Simulation summary

1. La2Ni4CuSi3 (P-4m2), (110) in-plane biaxial strain of -0.5%: r2SCAN strain perpendicular to the (110) plane 0.758 %
2. In3Ga5Sb5As3 (Pmm2), (100) biaxial strain, ε_∥ = +1.5%, ε_⊥ = 0: r2SCAN average nearest-neighbor distance 2.647 Å, shortest Ga–X distance (X in the first shell) 2.555 Å, longest Ga bond length in the first coordination shell 2.687 Å
3. SbO2IF8 (P2_1/c): r²SCAN+D3(BJ) density 4.380 g/cm^3, average nearest-neighbor distance 1.839 Å, cell angle beta (conventional cell) 101.0 deg, shortest F–X distance (X in the first shell) 1.825 Å, longest F bond length in the first coordination shell 1.875 Å
4. SrSnHf2O6 (P4/mmm): SevenNet-0 (machine-learned potential) volume per atom 14.2 Å³ per atom
5. C2H6Br5SeTa (Cmc2_1): rVV10 (remark: doubtful) electron band mass 3.84 m_e
6. TaMoReSe6 (Cm): SevenNet-0+D3(BJ) (machine-learned potential) formation energy per atom -0.61 eV/atom
7. C8H7Cl4N2O2 (P21/m): rVV10 volume per atom 11.7 Å³ per atom [lab value: volume = 11.99 Å³/atom (100 K, diffraction)]
8. VMoNi8 (P4/m), uniaxial strain ε = -1.6% along [100]: HSE06 N(E) within ~0.2 eV of E_F 0.596 states/eV per atom, strain energy E_s 1.509 meV per atom, uniaxial stress (+ tensile, − compressive) -2.598 GPa
9. titanite-type CaGe2O5 (C2/c): GLLB-SC calculated lowest direct bandgap 5.218 eV
10. NaLi2CrO4 (I-42m): SCAN magnetization M 0.12 Bohr magnetons per atom
11. AlGaS3 (Pmm2): PET-OMAD-S (machine-learned potential) lowest optical-branch frequency at the BZ center (negative for an imaginary mode) 33.66 1/cm
12. α-cadmium diphosphide, pressurized to 4 GPa: MACE-MPA-0 (machine-learned potential) volume per atom 22.3 Å³ per atom [lab value: CdP2 (Pna21) at ambient pressure: volume = 23.07 Å³/atom (diffraction)]
13. ScHfNO2 (I2_12_12_1), (001) biaxial strain, ε_∥ = +2%, ε_⊥ = 0: PBEsol hole effective mass (harmonic mean over directions) 0.971 m_e, strain energy E_s 14.55 meV per atom, mean in-plane stress (negative in compression) 9.638 GPa
14. Nb3B4 (Immm): r2SCAN formation energy per atom -0.84 eV/atom
15. Ni9AuSn2 (P-3m1): HSE12s calculated bandgap 0.00 eV
16. Ce2PdIn8 (P4/mmm), -1.5% uniaxial strain along [100]: PBEsol largest single-site spin moment (m_max) 0.494 μB, strain energy E_s 1.908 meV per atom, uniaxial stress (+ tensile, − compressive) -1.589 GPa